compound, symmetry, case, observed, functional, incompressibility [GPa]
trigonal indium aluminum arsenide (In2AlAs3), P-3m1, -, -, DFT (PBEsol), 76
BaS3, P-421m, -3% biaxial strain in the (110) plane, -, DFT (PBEsol), 51
tetragonal Sr-Pb compound SrPb, P4/mmm, -, -, DFT (PBEsol), 33
AlH3, R-3c, at 1.5 GPa, AlH3 (R-3c): bulk modulus = 40 GPa (synchrotron powder XRD under pressure), DFT (PBEsol), 45
Cu3AlGa2O6, C2/m, -, -, DFT (PBEsol), 172
wurtzite HgTe, P63mc, on the lattice of CdTe, unstrained HgTe (F-43m): bulk modulus = 47.59 GPa, DFT-LDA, 51
tetragonal ordered Zr0.5Hf0.5C, P4/mmm, on the lattice of ZrTaC2, -, r2SCAN meta-GGA, 305
monoclinic hafnium disulfide, P21/c, -, HfS2 (P-3m1): bulk modulus = 31.9 GPa, PET-OMAD-S (machine-learned potential), 68